{"compound": "tetragonal MnCo2GaN", "space_group": "P4/mmm", "method": "DFT (r2SCAN)", "cell volume per atom [A^3/atom]": 10.9}
{"compound": "Y6Si2SeS3", "space_group": "C2/m", "method": "DFT (r2SCAN)", "cell volume per atom [A^3/atom]": 23.1}
{"compound": "BaCu2(PO4)2·H2O", "space_group": "P212121", "measured": "volume = 11.44 Å³/atom (293 K, diffraction)", "method": "DFT (r2SCAN)", "cell volume per atom [A^3/atom]": 11.5}
{"compound": "La4PtSn", "space_group": "P21/m", "method": "DFT (r2SCAN)", "cell volume per atom [A^3/atom]": 33.4}
{"compound": "monoclinic PdSiP", "space_group": "C2/m", "method": "DFT (r2SCAN)", "cell volume per atom [A^3/atom]": 17.6}
{"compound": "SrAgNiF6", "space_group": "P21/c", "method": "r2SCAN+U", "cell volume per atom [A^3/atom]": 13.8}
{"compound": "C13H14N4O4", "space_group": "P-1", "method": "r2SCAN+rVV10", "cell volume per atom [A^3/atom]": 9.0}
{"compound": "CeEuF6", "space_group": "Fm-3m", "method": "DFT (r2SCAN)", "cell volume per atom [A^3/atom]": 23.5}
{"compound": "monoclinic Ca2Fe12As7", "space_group": "Pm", "method": "DFT (r2SCAN)", "cell volume per atom [A^3/atom]": 14.9}
{"compound": "orthorhombic RbC2N2I3", "space_group": "Pmmn", "method": "r2SCAN+rVV10", "cell volume per atom [A^3/atom]": 28.9}
{"compound": "LaAu2Zn2", "space_group": "I4/mmm", "method": "DFT (r2SCAN)", "cell volume per atom [A^3/atom]": 20.9}
{"compound": "tetragonal Ag6AuIn", "space_group": "P4/mmm", "method": "DFT (r2SCAN)", "cell volume per atom [A^3/atom]": 17.8}
{"compound": "Rh3In2Se2", "space_group": "R-3m", "method": "DFT (r2SCAN)", "cell volume per atom [A^3/atom]": 18.8}
{"compound": "monoclinic Rh2Te2BrCl", "space_group": "Cm", "method": "r2SCAN+rVV10", "cell volume per atom [A^3/atom]": 24.2}
{"compound": "hexagonal RbHg3F9", "space_group": "P6/mmm", "method": "DFT (r2SCAN)", "cell volume per atom [A^3/atom]": 19.1}
{"compound": "PaSe5", "space_group": "Cmcm", "method": "r2SCAN+rVV10", "cell volume per atom [A^3/atom]": 30.1}
{"compound": "In(IO3)3", "space_group": "R-3", "measured": "volume = 15.03 Å³/atom (293 K, diffraction)", "method": "r2SCAN+rVV10", "cell volume per atom [A^3/atom]": 14.8}
{"compound": "rhombohedral Sr2PdPuO6", "space_group": "R-3", "method": "DFT (r2SCAN)", "cell volume per atom [A^3/atom]": 13.9}
{"compound": "Tc2Cl8F", "space_group": "C2/m", "method": "r2SCAN+rVV10", "cell volume per atom [A^3/atom]": 25.5}
{"compound": "orthorhombic Ni2CuGa", "space_group": "Pmmn", "method": "DFT (r2SCAN)", "cell volume per atom [A^3/atom]": 11.3}
{"compound": "rhombohedral Pa2Se2S", "space_group": "R-3m", "method": "r2SCAN+rVV10", "cell volume per atom [A^3/atom]": 25.6}
{"compound": "LaYW2C3", "space_group": "Cm", "method": "DFT (r2SCAN)", "cell volume per atom [A^3/atom]": 15.7}
{"compound": "alpha-nitrogen", "space_group": "Pa-3", "method": "r2SCAN+rVV10", "cell volume per atom [A^3/atom]": 20.5}
{"compound": "trigonal CaLaAl2Si2", "space_group": "P-3m1", "method": "DFT (r2SCAN)", "cell volume per atom [A^3/atom]": 22.8}
{"compound": "triclinic AuPaCl6", "space_group": "P-1", "method": "r2SCAN+rVV10", "cell volume per atom [A^3/atom]": 28.1}
{"compound": "cubic Ta3W5", "space_group": "Im-3m", "method": "DFT (r2SCAN)", "cell volume per atom [A^3/atom]": 16.5}
{"compound": "cubic Ca3InO", "space_group": "Pm-3m", "method": "DFT (r2SCAN)", "cell volume per atom [A^3/atom]": 23.0}
{"compound": "Na3InBi2", "space_group": "P21/c", "measured": "volume = 30.25 Å³/atom (diffraction)", "method": "r2SCAN+rVV10", "cell volume per atom [A^3/atom]": 29.7}
{"compound": "Ba4LaMg5", "space_group": "P4/mmm", "method": "DFT (r2SCAN)", "cell volume per atom [A^3/atom]": 39.7}
{"compound": "orthorhombic PuNiC2", "space_group": "Amm2", "method": "DFT (r2SCAN)", "cell volume per atom [A^3/atom]": 12.7}
{"compound": "monoclinic Tl2Tb2HfSe6", "space_group": "C2/m", "method": "r2SCAN+rVV10", "cell volume per atom [A^3/atom]": 29.5}
{"compound": "Sr2CuO2F2", "space_group": "I4/mmm", "method": "r2SCAN+U", "cell volume per atom [A^3/atom]": 14.2}